DFT results

PET-OMat-S (machine-learned potential) run on Au [Fm-3m] finished: volume per atom = 17.9 A^3/atom [measured: volume 16.96 Å³/atom (diffraction)]
PET-MAD-S 1.6 (machine-learned potential) run on YSn₃ [#221] (remark: without LO-TO splitting) finished: highest optical phonon frequency at Γ = 142 1/cm
WC run on CoAs [P63mc] finished: magnetic moment per atom = 0.15 μB/atom
DFT (LDA) run on Y6AlGaN8 [C2/m] finished: hole effective mass mh* harmonically averaged over directions = 0.465 m₀